First-principles data

PBE0@PBE predicts that bulk Janus 3R-MoSSe has a calculated energy band gap of 1.8 eV. In experiments on MoSSe (Janus 1H monolayer, P3m1), the optical gap is 1.75 eV (monolayer, 77 K, photoluminescence).
LDA predicts that trigonal ScCu₂InO₄ (space group P3̄m1, No. 164) has a calculated energy band gap of 0.9 eV.
PBEsol predicts that Co3Pt2Si10 (space group C2/m) has a calculated energy band gap of 0.0 eV.
PBE0@PBE gives tetragonal W₃MoSe₁₂ (space group P4, No. 75) a calculated energy band gap of 1.4 eV.
r²SCAN gives orthorhombic NbTi₃O₈ (space group Pmm2, No. 25) (biaxially strained by -2.4% in the (010) plane) a calculated energy band gap of 0.0 eV.
LDA predicts that orthorhombic AlB₇N₈ (space group Pmm2, No. 25) (at 2 GPa) has a calculated energy band gap of 1.8 eV.
PBE0@PBE predicts that monoclinic SnSSe (space group C2/m, No. 12) has a calculated energy band gap of 2.0 eV. Experiment gives SnSSe (alloy, P-3m1) a band gap of 1.59 eV (nanostructure, diffuse reflectance).
HSE06@PBE gives rhombohedral Zr₃Sn₃N₈ (space group R3̄m, No. 166) a calculated energy band gap of 3.0 eV.